{"formula": "Rb2NaAgTiSe4", "sg": "C222", "case": "at 2 GPa", "xc": "DFT (r2SCAN)", "lowest optical phonon frequency at Γ (imaginary shown as negative) [cm-1]": 16.42, "average electronic part of the relative permittivity": 4.493, "zero-frequency electronic refractive index (directional average)": 2.120}
{"formula": "tetragonal MgBePb2As4", "sg": "I-4", "xc": "SevenNet-l3i5 (machine-learned potential)", "E_form [eV atom⁻¹]": -0.09}
{"formula": "tetragonal SrCu2Te2", "sg": "I4/mmm", "xc": "optPBE-vdW", "E_form [eV atom⁻¹]": -0.64}
{"formula": "TiS2", "sg": "P42/mnm", "xc": "DFT (LDA)", "lowest optical phonon frequency at Γ (imaginary shown as negative) [cm-1]": 52.03}
{"formula": "orthorhombic In3NAs2", "sg": "Imm2", "xc": "hybrid DFT (HSE06)", "cell volume per atom [A^3/atom]": 23.3}
{"formula": "monoclinic Ca2LaYZn2", "sg": "Pm", "xc": "hybrid DFT (HSE06)", "cell volume per atom [A^3/atom]": 30.4}
{"formula": "rhombohedral PbZrO3", "sg": "R3m", "xc": "hybrid DFT (HSE06)", "calculated E_gap [eV]": 4.21}
{"formula": "orthorhombic MgZn3Se3Te", "sg": "Pmm2", "xc": "DFT (PBEsol)", "E_form [eV atom⁻¹]": -0.72}
{"formula": "orthorhombic MgSn2S2Se", "sg": "Immm", "case": "fixed MgPb2S2Se cell", "xc": "DFT (PBEsol)", "remark": "without LO-TO splitting", "highest-frequency Γ mode without LO–TO splitting [cm-1]": 195}
{"formula": "CaAl2B2O7", "sg": "R32", "case": "at 2 GPa", "xc": "EV93", "average electronic part of the relative permittivity": 2.430, "zero-frequency electronic refractive index (directional average)": 1.559, "signed birefringence (n_ε − n_ω)": -0.077}
{"formula": "CaLa2GeN", "sg": "P4/mmm", "xc": "HISS", "calculated E_gap [eV]": 0.00}
{"formula": "Na2Li2Zn2SeS3", "sg": "Cm", "xc": "hybrid DFT (HSE06)", "polycrystalline shear wave velocity [km s⁻¹]": 2.695, "Θ_D (elastic) [K]": 333.8}
{"formula": "cubic InCuSb", "sg": "F-43m", "xc": "BEEF-vdW", "remark": "without LO-TO splitting", "highest-frequency Γ mode without LO–TO splitting [cm-1]": 112}
{"formula": "tetragonal Ti3Pt2Au", "sg": "P4/mmm", "case": "fixed Sc3Pt2Au cell", "xc": "hybrid DFT (HSE06)", "magnetization M [μ_B/atom]": 0.62}
{"formula": "tetragonal Ta3In", "sg": "P4/mmm", "xc": "PET-OMat-S (machine-learned potential)", "G_VRH [GPa]": 54.79, "Young's modulus (Voigt–Reuss–Hill average) [GPa]": 146.5, "stiffness matrix element C11 [GPa]": 193.5, "stiffness matrix element C12 [GPa]": 129.4, "stiffness matrix element C13 [GPa]": 133.4, "stiffness matrix element C33 [GPa]": 170.9}
{"formula": "cubic MgZrPdZn", "sg": "F-43m", "xc": "MS2", "cell volume per atom [A^3/atom]": 17.1}
{"formula": "monoclinic CdHg2S3", "sg": "Cc", "xc": "Stillinger-Weber (force field)", "B_0 [GPa]": 66}
{"formula": "cubic HfFe5", "sg": "F-43m", "case": "5 GPa", "xc": "r2SCAN+SOC", "magnetization M [μ_B/atom]": 1.94}
{"formula": "K2Ba2BiSb", "sg": "P-4m2", "xc": "r2SCAN+D3(BJ)-ATM", "remark": "without LO-TO splitting", "highest-frequency Γ mode without LO–TO splitting [cm-1]": 130}
{"formula": "tetragonal CdPbSb2", "sg": "I-42d", "xc": "DFT (PBEsol)", "N(E) within ~0.2 eV of E_F [states/eV per atom]": 0.129, "G_VRH [GPa]": 14.10, "Young's modulus (Voigt–Reuss–Hill average) [GPa]": 37.77, "stiffness matrix element C11 [GPa]": 51.03, "stiffness matrix element C12 [GPa]": 33.45, "stiffness matrix element C13 [GPa]": 32.98}
{"formula": "hexagonal Zr3N", "sg": "P6322", "xc": "r2SCAN+SOC", "cell volume per atom [A^3/atom]": 18.3}
{"formula": "trigonal SrMg2P2", "sg": "P-3m1", "xc": "hybrid DFT (HSE06)", "calculated lowest direct bandgap [eV]": 3.000}
{"formula": "tetragonal PtAu", "sg": "P4/nmm", "case": "m/n superlattice, m = 4, n = 4", "xc": "DFT (r2SCAN)", "cell volume per atom [A^3/atom]": 16.4}
{"formula": "Na3In2GaO6", "sg": "P-31m", "case": "+2% uniaxial strain along [0001]", "xc": "hybrid DFT (HSE06)", "calculated E_gap [eV]": 3.67}
{"formula": "Ti3InN", "sg": "Pm-3m", "case": "+2% biaxial strain in the (001) plane, other dimensions held", "xc": "r2SCAN+D3(BJ)-ATM+SOC", "strain energy per atom [meV atom⁻¹]": 10.32, "mean biaxial stress (tension positive) [GPa]": 5.657}
{"formula": "rhombohedral NaLuS2", "sg": "R-3m", "case": "(0001)-plane biaxial strain: -3%", "xc": "AM05", "cell volume per atom [A^3/atom]": 20.6, "measured": "unstrained NaLuS2 (R-3m): volume 21.69 Å³/atom (300 K, diffraction)"}
{"formula": "InGa2PAs2", "sg": "P3m1", "xc": "hybrid DFT (HSE06)", "calculated E_gap [eV]": 0.84}
{"formula": "orthorhombic Mg3V2O8", "sg": "Cmce", "case": "+2.4% [001] uniaxial strain", "xc": "DFT (PBEsol)", "strain energy per atom [meV atom⁻¹]": 3.034, "σ_uniaxial (tensile > 0) [GPa]": 3.640}
{"formula": "chalcopyrite MgSiAs2", "case": "+3.6% shear, axes [001] and [100]", "xc": "DFT (r2SCAN)", "lowest optical phonon frequency at Γ (imaginary shown as negative) [cm-1]": 85.79, "average electronic part of the relative permittivity": 8.732, "zero-frequency electronic refractive index (directional average)": 2.955}
{"formula": "orthorhombic SrPtNi", "sg": "Imma", "xc": "SevenNet-0 (machine-learned potential)", "cell volume per atom [A^3/atom]": 18.8}
{"formula": "rhombohedral LaGaO3", "sg": "R-3c", "case": "+2.4% biaxial strain in the (0001) plane", "xc": "DFT (r2SCAN)", "unit-cell parameter a [Å]": 5.664, "unit cell dimension c [Å]": 13.16, "density ρ [g/cm3]": 6.995, "mean nearest-neighbor separation [Å]": 2.094, "minimum first-shell distance around La [Å]": 2.454, "longest center-to-vertex distance in the La coordination polyhedron [Å]": 2.454, "measured": "unstrained LaGaO3 (high-temperature, LaAlO3 type, R-3c): a = 5.579, c = 13.54 Å (high-temperature phase, hexagonal axes); unstrained LaGaO3 (perovskite, Pnma): density 7.208 g/cm³ (from unit-cell volume)"}
{"formula": "monoclinic BiSb3Te6", "sg": "Cm", "xc": "r2SCAN+D3(BJ)", "cell volume per atom [A^3/atom]": 33.9}